Calculated properties

Experimentally, Bi2Se3 (rhombohedral, R-3m) has a Young's modulus of 58.6 GPa (298 K, 360 nm polycrystalline (001)-oriented film on sapphire, nanoindentation). r2SCAN predicts that rhombohedral Bi2Se3 in R-3m, no. 166 has a polycrystalline shear modulus G of 14.7 GPa, a polycrystalline Young's modulus E of 36.3 GPa, an aggregate Poisson's ratio of 0.237, a C11 of 76.8 GPa, a C12 of 21.4 GPa and a C13 of 10.4 GPa. As measured, UAl3 (Pm-3m) has a formation enthalpy of -105.4 kJ/mol (powder, 293 K, acid solution calorimetry). vdW-DF2 gives UAl3 in Pm-3m, no. 221 an E_f of -0.37 eV atom⁻¹. optB88-vdW gives orthorhombic GdScO3 (remark: in its own antiferromagnetic order) a net magnetic moment μ of 0.00 μB/atom. PBE+D3 predicts that GdPd3 in Pm-3m, no. 221 has a spin magnetic moment μS on the gadolinium atom of 6.93 Bohr magnetons. In experiments on Rb2ZrF6 (P-3m1), a = 6.16, c = 4.82 Å (diffraction). r²SCAN+D4 gives Rb2ZrF6 in P-3m1, no. 164 a lattice parameter a of 6.107 Å and a lattice parameter c of 4.748 Å. B3LYP gives rock-salt VN in Fm-3m, no. 225 (remark: in its own antiferromagnetic order) a net magnetic moment μ of 0.00 μB/atom. In the lab, LaAl2 (Fd-3m) shows a C11 of 144 GPa. vdW-DF-cx predicts that C15 LaAl2 has a polycrystalline shear modulus G of 47.6 GPa, a polycrystalline Young's modulus E of 117 GPa, an aggregate Poisson's ratio of 0.228, a C11 of 147 GPa, a C12 of 34.0 GPa and a C13 of 34.0 GPa. r²SCAN+D3 gives kagome metal CsTi3Bi5 an E_f of -0.38 eV atom⁻¹. When Tl2S (R-3) is measured, the formation enthalpy is -97.1 kJ/mol (298 K). vdW-DF3-opt2 predicts that Tl2S in R3 has an E_f of -0.36 eV atom⁻¹. SCAN predicts that NH4Cl phase III has a lattice parameter a of 3.811 Å. In experiments on AgGaS2 (I-42d), the band gap is 2.7 eV (77 K, photoluminescence excitation). PBEsol predicts that chalcopyrite AgGaS2 in I-42d has a calculated band-gap energy of 0.93 eV. When MgTa2O6 (P42/mnm) is measured, a = 4.719, c = 9.2 Å (tri-rutile, powder, diffraction). PBE+D3 predicts that trirutile-type MgTa2O6 has a lattice parameter a of 4.742 Å and a lattice parameter c of 9.212 Å. In experiments on CdCr2Se4 (Fd-3m), the Debye temperature is 237 K (polycrystal, calorimetric, low-temperature heat capacity). rVV10 gives CdCr2Se4 spinel a longitudinal sound velocity of 4.27 km s⁻¹, a transverse speed of sound of 2.09 km s⁻¹ and a Debye characteristic temperature of 243 K. r²SCAN+rVV10 gives Heusler Co2MnGe a mean atomic volume of 11.4 Å3/atom. Measurements on CsErZnSe3 (Cmcm) find an optical gap of 2.56 eV (for the face normal to the 10.9 Å axis, at an unstated temperature, by optical absorption, on a single crystal). LC-ωPBE gives CsErZnSe3 in Cmcm (on the r2SCAN+rVV10 structure) (remark: 4f levels left out) a calculated band-gap energy of 7.68 eV. vdW-DF2 gives rutile-type OsO2 a spin magnetic moment μS on the osmium atom of 0.00 Bohr magnetons. BLYP predicts that chalcopyrite CuGaSe2 has a C33 of 72.1 GPa, a C44 of 36.5 GPa and a C66 of 36.5 GPa. Measurements on CePt2 (Fd-3m) find a = 7.71 Å (Cu2Mg type (C15)). vdW-DF3-opt2 gives CePt2 in Fd-3m, no. 227 a lattice parameter a of 7.713 Å. Experiment gives KAg2SbS4 (I-42m) a volume of 25.01 Å³/atom (diffraction). vdW-DF-cx gives KAg2SbS4 in I-42m, no. 121 a mean atomic volume of 24.5 Å3/atom. Measurements on TiPt (Pmma) find a = 4.592, b = 2.761, c = 4.838 Å (powder, on the paper's own axes). r²SCAN+D3 predicts that B19 TiPt in Pmma has a lattice parameter a of 4.569 Å, a length of lattice vector b of 2.759 Å and a lattice parameter c of 4.823 Å. HSE06 with spin-orbit coupling predicts that Ba4B11O20F in Cmc21 (on the r2SCAN structure) has a calculated band-gap energy of 6.69 eV. Experiment gives Be (P63/mmc) a bulk modulus of 110 GPa (hcp, 298 K, annealed). r²SCAN0 predicts that Be in P6_3/mmc, no. 194 has a B0 of 125 GPa. rev-vdW-DF2 gives K3Cr2P3S12 in P2_1/c, no. 14 (remark: it relaxed far from the starting structure) a spin magnetic moment μS on the chromium atom of 2.62 Bohr magnetons. Measurements on EuSe (Fm-3m) find a zone-centre TO phonon of 127 cm⁻¹ (face centered cubic). vdW-DF3-opt2 predicts that rock-salt EuSe (remark: without LO-TO splitting) has a maximum zone-center phonon frequency (no LO-TO splitting) of 147 1/cm. In experiments on PdSn2 (I41/acd), a = 6.492, c = 24.363 Å (tetragonal, powder XRD). OFR2 predicts that alpha-PdSn2 has a lattice parameter a of 6.492 Å and a lattice parameter c of 24.441 Å. Experiment gives Ni2HfAl (Fm-3m) a formation enthalpy of -232.8 kJ/mol (high-temperature direct synthesis calorimetry). RPBE gives L21 Ni2HfAl an E_f of -0.61 eV atom⁻¹. B3LYP gives CsYTe3O8 in R-3, no. 148 an E_f of -1.75 eV atom⁻¹. evGW0 gives alpha-CsPbCl3 (structure relaxed with r2SCAN+rVV10) a calculated band-gap energy of 3.98 eV. Experiment gives ZnCr2S4 (Fd-3m) a bulk modulus of 96 GPa (300 K, synchrotron powder XRD in a diamond anvil cell with helium). BEEF-vdW gives spinel ZnCr2S4 in Fd-3m, no. 227 a B0 of 83 GPa. rVV10 gives alunite (KAl3(SO4)2(OH)6) a C33 of 80.7 GPa, a C44 of 48.1 GPa and a C66 of 67.8 GPa. r²SCAN+D3 gives Ca2InNbO6 in P21/c (remark: of the electrons alone, at long wavelengths) a refr. index of 2.09 and a birefringence Δn of 0.0280. vdW-DF3-opt2 predicts that FeGe(OH)6 in P1, no. 1 has an E_f of -1.22 eV atom⁻¹.